Calculated properties

ZrPbO<sub>3</sub> [P4mm], biaxially strained by +3.6% in the (100) plane by GGA-PBE → energy relative to the unstrained cell 20.38 meV/atom, mean in-plane stress, positive in tension 5.314 GPa
SbNbC<sub>2</sub>, 2D sheet, uniaxial ΔL/L<sub>0</sub> = -1.2% along the in-plane direction orthogonal to a shortest lattice vector by GGA-PBEsol (remark: doubtful) → electron affinity 5.2 eV
ZnGePAs [I2<sub>1</sub>2<sub>1</sub>2<sub>1</sub>] by GGA-PBE → longest distance from Ge to its first shell of neighbours 2.459 Å
InScYN<sub>3</sub> [P3m1] by SevenNet-0+D3(BJ) (machine-learned potential) → lowest optical phonon at the zone centre (negative if imaginary) 108.9 cm⁻¹
ZnNi<sub>4</sub>Mn<sub>2</sub>Si [R-3m] by SevenNet-l3i5 (machine-learned potential) → elastic constant C44 38.02 GPa
Mo3WSe8, sheet by r²SCAN → electron affinity 5.3 eV
GeSiN<sub>2</sub>O [P1], ordering with P1 symmetry, 64% of pairs unlike by MACE-MPA-0 (machine-learned potential) → formation energy -1.2 eV per atom
Au<sub>2</sub>ClBr [I4<sub>1</sub>md], biaxially strained by -2.4% in the (001) plane by GGA-PBE → lattice constant a 7.144 Å, lattice constant c 9.220 Å, density 7.189 g/cm³, mean distance to the nearest neighbour 2.356 Å, shortest distance from Br to its first shell of neighbours 2.437 Å, longest distance from Br to its first shell of neighbours 2.437 Å
SnCu<sub>2</sub>Ni [Pmmn] by GGA-PBE → volume 14 Å³ per atom [experiment: SnCu2Ni (Fm-3m): volume 13.26 Å³/atom (diffraction)]
Mo<sub>2</sub>W<sub>2</sub>SeS<sub>7</sub> [Cm] by PET-OMat-S+D3(BJ) (machine-learned potential) (remark: without LO-TO splitting) → highest zone-center phonon frequency 458 cm⁻¹
In<sub>2</sub>CS [P3m1] by GGA-PBE → volume 21 Å³ per atom
TiHfS<sub>2</sub>Se<sub>2</sub>, 2D sheet, +1.6% in-plane biaxial strain by revTPSS → theoretical band gap 0.4 eV
AgMo [Cmmm], +2% uniaxial strain parallel to [001] by GGA-PBEsol → density of states within about 0.2 eV of the Fermi level 0.735 states/eV per atom
Ge<sub>3</sub>Si<sub>2</sub>C [P3m1] by SCAN → density of states within about 0.2 eV of the Fermi level 0.074 states/eV per atom
Al<sub>3</sub>GaN<sub>4</sub> [Pm], -2% uniaxial strain parallel to [100] by PBE0@PBE → theoretical band gap 5.4 eV [experiment: Al3GaN4 (alloy, P63mc): band gap 5.2 eV (film, doped, 295 K, photoluminescence)]
BiRuFe2O6 [R3] by GGA-PBEsol → net magnetic moment 0.1 μB per atom
Zn2SSe [P3m1] by GGA-PBEsol → lowest optical phonon at the zone centre (negative if imaginary) 29.89 cm⁻¹, mean electronic relative permittivity 6.709, long-wavelength refractive index (mean over directions) 2.590
Al6Se5S [Cm] by PBE+D3(BJ) → mean distance from the Al site to its 4 nearest neighbours 2.463 Å
Mo<sub>2</sub>WS<sub>4</sub>TeSe, 2D sheet, +3% in-plane biaxial strain by GGA-PBEsol (remark: doubtful) → ionization potential 5.2 eV
MoWS<sub>3</sub>Se [P3m1], biaxially strained by -1.6% in the (0001) plane by GLLB-SC → theoretical smallest direct gap 1.274 eV
MgPbS<sub>2</sub> [R3m] by optB88-vdW → hole mass (harmonic mean over directions) 0.735 m_e
Al4TeSe2S [P3m1] by PET-OMat-S+D3(BJ) (machine-learned potential) (remark: without LO-TO splitting) → highest zone-center phonon frequency 453 cm⁻¹
wurtzite ZnSe, biaxially strained by -1.5% in the (0001) plane by MS2 → mean electron effective mass 0.12 electron masses [experiment: unstrained ZnSe (zincblende, F-43m): electron mass 0.14 m_e (300 K)]
Hf3Nb3Al2C4 [P-3m1] by GGA-PBE → volume 14 Å³ per atom